Computed values

trigonal diiron silicide (P-3m1)
functional: r²SCAN
theoretical electronic band gap: 0.00 eV

cubic Al$_3$Co$_3$Si$_4$ (Im-3m)
functional: r²SCAN
theoretical electronic band gap: 0.00 eV

orthorhombic SrLiN (Pnma)
functional: r²SCAN
theoretical electronic band gap: 1.15 eV

CuHg2InSe4 (Cm)
functional: HSE
theoretical electronic band gap: 0.24 eV

PrVO3 (Pnma)
functional: HSE
remark: 4f levels left out
theoretical electronic band gap: 2.66 eV

trigonal Bi$_4$Sb$_2$Se$_3$ (P-3m1)
functional: HSE
theoretical electronic band gap: 0.66 eV

orthorhombic GaY$_3$O$_6$ (Cmc2$_1$)
functional: HSE
theoretical electronic band gap: 5.48 eV
measured: band gap 5.49 eV (powder, UV-visible absorption)

trigonal ordered Mg$_{0.2}$Zn$_{0.8}$O (P3m1)
functional: HSE
theoretical electronic band gap: 2.71 eV
measured: Mg0.2Zn0.8O (alloy, wurtzite, P63mc): optical gap 3.75 eV (film, 300 K, nominal composition, Mg fraction 0.1725 by EDX, Tauc plot of absorption)

orthorhombic NbBaKS$_4$ (Pnma)
functional: HSE
theoretical electronic band gap: 2.97 eV

Li7CuMg48Sc8O64 (I4/mmm)
functional: r²SCAN
theoretical electronic band gap: 1.90 eV

triclinic bismuth triazide (P-1)
functional: DD-RSH-CAM with spin-orbit coupling
theoretical electronic band gap: 3.23 eV

Cu3SiSe4 (I-42m)
functional: HSE06+D3
theoretical electronic band gap: 0.00 eV